Crystal, Symmetry, Case, Method, Remark, Result, experimental value
trigonal SiC, "P3m1, no. 156", -2% equibiaxial strain in (11-20), LDA, -, calculated energy gap 1.51 eV, "unstrained SiC (α, P63mc): band gap 3.03 eV (0 K)"
NbPt3, I4/mmm, +2.4% biaxial strain in the (001) plane, r²SCAN, -, strain perpendicular to the (001) plane -2.641 %, -
Cs2Li2NiPdSe4, Pmm2, -, HSE, -, "calculated direct gap Eg,dir 2.234 eV; hole conductivity effective mass (directional harmonic mean) 0.977 m₀", -
orthorhombic ordered Mg0.5Hg0.5Te, "Amm2, no. 38", -, TASK, -, calculated energy gap 1.19 eV, -
trigonal ordered AlP0.5Sb0.5, "P3m1, no. 156", -, r²SCAN, -, mass density 3.468 g/cm³; mean nearest-neighbour distance 2.464 Å; lattice parameter a 4.104 Å; c-axis lattice parameter 27.14 Å; average of the 4 shortest interatomic distances from the Al site 2.528 Å, -
Fe5Ge, P-3m1, spins ferromagnetic, r²SCAN, doubtful, volume 12.1 Å^3/atom, -
Lu2S3, Pnma, +2% uniaxial strain along [001], HSEsol, -, "calculated direct gap Eg,dir 1.469 eV", -
LaAgBiF, P4/nmm, -, r²SCAN, -, volume 22.3 Å^3/atom, -
cubic TaPt3, "Fm-3m, no. 225", -, EAM (force field), -, shear modulus (VRH average) 27.42 GPa; Young's modulus (Voigt–Reuss–Hill average) 78.60 GPa; C11 202.5 GPa; C12 194.0 GPa; C44 72.27 GPa; Poisson's ratio (Hill) 0.433, -
C28H16N2, C2/c, at 1.5 GPa, LDA, -, volume 8.6 Å^3/atom, "C28H16N2 (C2/c) at ambient pressure: volume 10.38 Å³/atom (190 K, diffraction)"
tetragonal ordered Mg0.5Zn0.5O, "I-42d, no. 122", -0.75% equibiaxial strain in (001), MACE-MPA-0 (machine-learned potential), -, E_strain 0.483 meV per atom; avg. in-plane stress (+ = tension) -0.842 GPa, -
Fe2Pd3, Cmcm, spins up-up-down-down, LDA, -, D(E) averaged from about 0.4 eV below to about 0.4 eV above EF 1.141 states/eV per atom; largest on-site spin moment 2.771 Bohr magnetons; energy difference E − E(ferromagnetic start) 97.72 meV per Fe atom, -
β-As2Te3, -, "biaxially strained by +2.25% in the (0001) plane, cell otherwise fixed", HSE12, -, "calculated direct gap Eg,dir 0.510 eV", "unstrained As2Te3 (monoclinic, C2/m): band gap 1.0 eV (0 K)"
orthorhombic Cs3VO2S2, "Imm2, no. 44", -, DSH, -, calculated energy gap 5.02 eV, -
hexagonal ordered Sn0.5Ge0.5, "P6_3mc, no. 186", -, GGA-PBEsol, -, formation enthalpy 0.04 eV per atom, -
orthorhombic NbCu3Al8, "C222, no. 21", under an applied pressure of 12 GPa, r²SCAN, -, D(E) averaged from about 0.4 eV below to about 0.4 eV above EF 0.289 states/eV per atom, -
tetragonal TaNb2Si2, "P4/mbm, no. 127", -, TPSS, -, D(E) averaged from about 0.2 eV below to about 0.2 eV above EF 0.605 states/eV per atom, -
SnPbSSe, P2/m, -, r²SCAN, -, average of the 6 shortest interatomic distances from the Pb site 3.034 Å, -
trigonal BaSrZn6In, "P-3m1, no. 164", "ordering with P-3m1 symmetry, 0% of pairs unlike", r²SCAN+SOC, doubtful: it includes the strain energy of another functional's geometry, energy relative to the P3m1 ordering -5.108 meV per atom, -
Sr2Ca4SeTe5, C2/m, +1% uniaxial strain along [010], GGA-PBEsol, -, "calculated direct gap Eg,dir 2.055 eV", -
orthorhombic Ru2Ni3, "Immm, no. 71", -, GGA-PBEsol, doubtful, D(E) averaged from about 0.2 eV below to about 0.2 eV above EF 1.321 states/eV per atom, -
tetragonal ScRhIn5, "P4/mmm, no. 123", +0.5% axial strain in the [100] direction, r²SCAN, -, "D(E) averaged from about 0.2 eV below to about 0.2 eV above EF 0.301 states/eV per atom; E_strain 0.167 meV per atom; σ (uniaxial, tension positive) 0.591 GPa", -
trigonal Ti3Pt2NiSi3, "P3m1, no. 156", -2% axial strain in the [11-20] direction, r²SCAN, -, average Poisson strain 0.610 %, -
tetragonal Ca2InGaN2, "P4mm, no. 99", -, SevenNet-0 (machine-learned potential), -, bulk elastic modulus 63 GPa, -